First-principles data

tetragonal CeCmO4 in I41/amd (temperature: 300) was studied in r2SCAN (remark: without scattering by spins), where its lattice thermal conductivity in its best direction at 300 K by the Boltzmann equation in r2SCAN equals 10.50 W/(m K), its mean lattice thermal conductivity with one isotope of each element at 300 K by the Boltzmann equation in r2SCAN equals 10.19 W/(m K), its lattice thermal conductivity along a at 300 K by the Boltzmann equation in r2SCAN equals 10.03 W/(m K), its lattice thermal conductivity along b at 300 K by the Boltzmann equation in r2SCAN equals 10.03 W/(m K) and its lattice thermal conductivity along c at 300 K by the Boltzmann equation in r2SCAN equals 10.50 W/(m K). rhombohedral Tm3Lu5O12 in R-3 (temperature: 300) was studied in r2SCAN, where its lattice thermal conductivity in its best direction at 300 K by the Boltzmann equation in r2SCAN equals 13.69 W/(m K), its mean lattice thermal conductivity with one isotope of each element at 300 K by the Boltzmann equation in r2SCAN equals 13.28 W/(m K), its share of the heat-carrying phonons' scattering that is by four-phonon collisions at 300 K by the Boltzmann equation in r2SCAN equals 2.6 %, its free path beyond which half of the heat is carried at 300 K by the Boltzmann equation in r2SCAN equals 127.5 nm, its lattice thermal conductivity along a at 300 K by the Boltzmann equation in r2SCAN equals 13.07 W/(m K) and its lattice thermal conductivity along b at 300 K by the Boltzmann equation in r2SCAN equals 13.07 W/(m K). tetragonal Li2SmScFe2H12 in I-42d (temperature: 300) was studied in r2SCAN, where its lattice thermal conductivity in its best direction at 300 K by the Boltzmann equation in r2SCAN equals 3.12 W/(m K), its mean lattice thermal conductivity with one isotope of each element at 300 K by the Boltzmann equation in r2SCAN equals 3.03 W/(m K), its share of the heat-carrying phonons' scattering that is by four-phonon collisions at 300 K by the Boltzmann equation in r2SCAN equals 14.0 %, its free path beyond which half of the heat is carried at 300 K by the Boltzmann equation in r2SCAN equals 27.5 nm, its lattice thermal conductivity along a at 300 K by the Boltzmann equation in r2SCAN equals 3.12 W/(m K) and its lattice thermal conductivity along b at 300 K by the Boltzmann equation in r2SCAN equals 3.12 W/(m K). Within r²SCAN+rVV10, Sc4SeS5 in Pmmm (temperature: 300, grain: 20) is found to have a lattice thermal conductivity in its best direction at 300 K by the Boltzmann equation in r2SCAN of 12.28 W/(m K), a mean lattice thermal conductivity with one isotope of each element at 300 K by the Boltzmann equation in r2SCAN of 9.39 W/(m K), a share of the heat-carrying phonons' scattering that is by four-phonon collisions at 300 K by the Boltzmann equation in r2SCAN of 9.8 %, a free path beyond which half of the heat is carried at 300 K by the Boltzmann equation in r2SCAN of 31.5 nm, a lattice thermal conductivity along a at 300 K by the Boltzmann equation in r2SCAN of 12.28 W/(m K) and a lattice thermal conductivity along b at 300 K by the Boltzmann equation in r2SCAN of 9.84 W/(m K). tetragonal Be2SiO4 in I-4 (temperature: 300) was studied in r2SCAN, where its lattice thermal conductivity in its best direction at 300 K by the Boltzmann equation in r2SCAN equals 85.78 W/(m K), its mean lattice thermal conductivity with one isotope of each element at 300 K by the Boltzmann equation in r2SCAN equals 84.28 W/(m K), its share of the heat-carrying phonons' scattering that is by four-phonon collisions at 300 K by the Boltzmann equation in r2SCAN equals 1.7 %, its free path beyond which half of the heat is carried at 300 K by the Boltzmann equation in r2SCAN equals 98.3 nm, its lattice thermal conductivity along a at 300 K by the Boltzmann equation in r2SCAN equals 85.78 W/(m K) and its lattice thermal conductivity along b at 300 K by the Boltzmann equation in r2SCAN equals 85.78 W/(m K). Within r2SCAN, orthorhombic NaGeB3 in Pnnm (temperature: 300) is found to have a lattice thermal conductivity in its best direction at 300 K by the Boltzmann equation in r2SCAN of 3.23 W/(m K), a mean lattice thermal conductivity with one isotope of each element at 300 K by the Boltzmann equation in r2SCAN of 2.91 W/(m K), a share of the heat-carrying phonons' scattering that is by four-phonon collisions at 300 K by the Boltzmann equation in r2SCAN of 15.6 %, a free path beyond which half of the heat is carried at 300 K by the Boltzmann equation in r2SCAN of 7.2 nm, a lattice thermal conductivity along a at 300 K by the Boltzmann equation in r2SCAN of 3.23 W/(m K) and a lattice thermal conductivity along b at 300 K by the Boltzmann equation in r2SCAN of 1.81 W/(m K). In experiments on ScBO3 (R-3c), the thermal conductivity is 23 W/(m K) (along c, 300 K, absolute steady-state longitudinal heat flow). Within r2SCAN, rhombohedral ScBO3 in R32 (temperature: 300) is found to have a lattice thermal conductivity in its best direction at 300 K by the Boltzmann equation in r2SCAN of 12.12 W/(m K), a mean lattice thermal conductivity with one isotope of each element at 300 K by the Boltzmann equation in r2SCAN of 11.90 W/(m K), a share of the heat-carrying phonons' scattering that is by four-phonon collisions at 300 K by the Boltzmann equation in r2SCAN of 4.0 %, a free path beyond which half of the heat is carried at 300 K by the Boltzmann equation in r2SCAN of 42.2 nm, a lattice thermal conductivity along a at 300 K by the Boltzmann equation in r2SCAN of 11.64 W/(m K) and a lattice thermal conductivity along b at 300 K by the Boltzmann equation in r2SCAN of 11.64 W/(m K). Mg7ZnO8 in Fm-3m (temperature: 300) was studied in r2SCAN, where its lattice thermal conductivity in its best direction at 300 K by the Boltzmann equation in r2SCAN equals 21.31 W/(m K), its mean lattice thermal conductivity with one isotope of each element at 300 K by the Boltzmann equation in r2SCAN equals 22.65 W/(m K), its share of the heat-carrying phonons' scattering that is by four-phonon collisions at 300 K by the Boltzmann equation in r2SCAN equals 7.0 %, its free path beyond which half of the heat is carried at 300 K by the Boltzmann equation in r2SCAN equals 51.1 nm, its lattice thermal conductivity along a at 300 K by the Boltzmann equation in r2SCAN equals 21.31 W/(m K) and its lattice thermal conductivity along b at 300 K by the Boltzmann equation in r2SCAN equals 21.31 W/(m K).